Q: What does SevenNet-0 (machine-learned potential) give for ZrNb3Ti2Ge4 in Amm2?
A: The compression modulus is 154 GPa.

Task: estimate the HSE result for the Ti3Cu4Si2(10-10) surface in P-62m (20.9 Å film) (remark: doubtful: it includes the strain energy of another functional's geometry).
Answer: E_surf 2.35 J m⁻²

Q: What does GGA-PBEsol give for cesium tetrafluoroarsenite in C2?
A: The atomic volume is 21.3 Å^3/atom.
As measured, CsAsF4 (P21) has a volume of 21.10 Å³/atom (diffraction).

Q: What does HSE give for the NbWB(001) surface in Cmcm (4.7 Å film)?
A: The density of states within about 0.2 eV of the Fermi energy is 0.292 states/eV per atom.

Q: What does HSE give for the (110) surface of In3Te in P4/mmm (8.3 Å film)?
A: The work function Φ is 4.28 eV.

Task: estimate the GGA-PBEsol result for the MgIn2Ga2(100) surface in P4/mbm (3.6 Å film).
Answer: work function Φ 3.95 eV

Task: estimate the GGA-PBEsol result for the (100) surface of GdNiO3 in Pnma (8.2 Å film).
Answer: maximum spin magnetic moment on a single atom 6.852 μ_B

Q: What does r²SCAN give for the neutral Va_Al defect in Zr3RhCu2Al3 in P31m (27-atom cell)?
A: The density of states within about 0.4 eV of the Fermi energy is 0.680 states/eV per atom.

Task: estimate the r²SCAN result for NbWCo6 in P-6m2.
Answer: density of states within about 0.4 eV of the Fermi energy 0.830 states/eV per atom

Task: estimate the r²SCAN result for the Fe_Sn defect in tin(IV) sulfide in Fd-3m (25% Fe).
Answer: unit-cell parameter a 10.25 Å, average bond length at the dopant site (6 nearest neighbors) 2.339 Å and relative change in mean atomic volume -5.446 %

Task: estimate the HLE17 result for the Ta_Y defect in yttrium tetraboride in P4/mbm (1 in 8).
Answer: density of states within about 0.4 eV of the Fermi energy 0.141 states/eV per atom

Q: What does SevenNet-l3i5 (machine-learned potential) give for Te substituting for S (site 5 of 6) in Cd3HgZn2S6 in P3m1 (1 in 18)?
A: The substitution energy E_sub is 0.41 eV.

Task: estimate the HSE result for the Cu2SiS3(100) surface in Cmc2_1 (10.8 Å film).
Answer: computed band gap 2.81 eV
Measurements on bulk Cu2SiS3 (phase not stated) find a band gap of 2.56 eV.

Task: estimate the GGA-PBEsol result for the W_Ti defect in CrTi2Ge2 in P4/mbm (1 in 12).
Answer: substitution energy E_sub 1.83 eV

Q: What does HSE give for the (100) surface of Sr2SbBr in I41/amd (9.7 Å film)?
A: The CBM depth below vacuum is 2.11 eV.

Q: What does GGA-PBEsol give for MgTl2SiTe4 in I-42m?
A: The computed band gap is 0.42 eV.